DFT results

orthorhombic GeSe, free-standing 2D crystal, 2-layer
functional: HSE06@PBE
ionization energy: 4.8 eV
lab value: GeSe (orthorhombic (GeS-type, Pnma)): ionisation energy = 5.47 eV (photoemission)

MgCd2SeTe2 (P3m1), (11-20) surface, 4.5 Å film
functional: r2SCAN
ionization energy: 5.9 eV